First-principles data

With DFT-HSE06, we obtain for Pb7Se3Te4 (space group P1) a calculated largest spacing between adjacent energy levels near the Fermi level of 0.914 eV and a calculated electronic gap between occupied and empty levels of 0.914 eV.
Calculations on S4 Sn1 Zr1 (space group Pmn2_1) with r2SCAN+rVV10 yield a calculated largest spacing between adjacent energy levels near the Fermi level of 0.404 eV and a calculated electronic gap between occupied and empty levels of 0.404 eV.
Calculations on Cr substituting for Si in beta-Y2Si2O7 (space group C2/m) (16.7% Cr) with HSE12 yield a calculated largest spacing between adjacent energy levels near the Fermi level of 4.869 eV, a calculated electronic gap between occupied and empty levels of 4.869 eV, a net μ_spin per cell of 2 Bohr magnetons and a maximum atom-resolved spin moment of 1.633 Bohr magnetons.
With DFT-HSE06, we obtain for Ge4 Hf2 O15 S1 Sn2 (space group Cm) (far pair) a calculated largest spacing between adjacent energy levels near the Fermi level of 2.256 eV and a calculated electronic gap between occupied and empty levels of 2.256 eV.
With HISS, we obtain for a neutral missing tellurium atom in Ge1 Pt1 Te1 (space group Pca2_1) (24-atom cell) a calculated largest spacing between adjacent energy levels near the Fermi level of 0.391 eV and a calculated electronic gap between occupied and empty levels of 0.391 eV.
Experimentally, SnS1.2Se0.8 (alloy, P-3m1) has an optical gap of 1.71 eV (300 K, piezoreflectance). With rVV10, we obtain for S6 Se4 Sn5 (space group P3m1) a calculated largest spacing between adjacent energy levels near the Fermi level of 0.478 eV and a calculated electronic gap between occupied and empty levels of 0.478 eV.
Calculations on Na substituting for Ca in Cs2Ca2PAs (space group P4mm) (1 in 8) with DFT-PBEsol yield a calculated largest spacing between adjacent energy levels near the Fermi level of 1.502 eV and a calculated electronic gap between occupied and empty levels of 0.000 eV.
In the lab, undoped BeO (P63mc) shows a band gap of 10.6 eV. Calculations on rhodium replacing beryllium in beryllium oxide (BeO) (space group P4_2/mnm) (1 in 16) with WC (remark: doubtful) yield a calculated largest spacing between adjacent energy levels near the Fermi level of 2.102 eV.
With DFT-HSE06, we obtain for Tl substituting for Sn in a sheet of SnPS3 (25% Tl) a calculated largest spacing between adjacent energy levels near the Fermi level of 1.635 eV, a calculated electronic gap between occupied and empty levels of 0.546 eV, a net μ_spin per cell of 1 Bohr magnetons and a maximum atom-resolved spin moment of 0.240 Bohr magnetons.
With GW (G0W0@PBE), we obtain for sulfur replacing selenium in antifluorite sodium selenide (1 in 8) a calculated largest spacing between adjacent energy levels near the Fermi level of 3.661 eV and a calculated electronic gap between occupied and empty levels of 3.661 eV.
Calculations on bromine replacing selenium in Pt2 Rb1 Se3 (space group R-3m) (1 in 12) with DFT-HSE06 yield a calculated largest spacing between adjacent energy levels near the Fermi level of 0.691 eV and a calculated electronic gap between occupied and empty levels of 0.000 eV.
With DFT-HSE06, we obtain for nitrogen replacing oxygen (site 1 of 8) in Mg3 O4 Zn1 (space group R3m) (4.17% N) a calculated largest spacing between adjacent energy levels near the Fermi level of 2.504 eV, a calculated electronic gap between occupied and empty levels of 0.836 eV, a net μ_spin per cell of 1 Bohr magnetons and a maximum atom-resolved spin moment of 0.453 Bohr magnetons.
Calculations on Cd5 S3 Se2 (space group Cm) with DFT (LDA) yield a calculated largest spacing between adjacent energy levels near the Fermi level of 0.658 eV and a calculated electronic gap between occupied and empty levels of 0.658 eV.
Calculations on Ca1 F6 Ni1 Rb2 (space group Fm-3m) with DFT-HSE06 yield a calculated largest spacing between adjacent energy levels near the Fermi level of 6.561 eV, a calculated electronic gap between occupied and empty levels of 6.561 eV and a maximum atom-resolved spin moment of 1.804 Bohr magnetons.
Calculations on gallium replacing tin (site 3 of 3) in Sn5 Sr1 Te6 (space group C2/m) (1 in 15) with BEEF-vdW yield a calculated largest spacing between adjacent energy levels near the Fermi level of 0.555 eV and a calculated electronic gap between occupied and empty levels of 0.000 eV.
With DFT-HSE06, we obtain for CaHgO2 (space group P63/mmc) a calculated largest spacing between adjacent energy levels near the Fermi level of 3.848 eV and a calculated electronic gap between occupied and empty levels of 3.848 eV.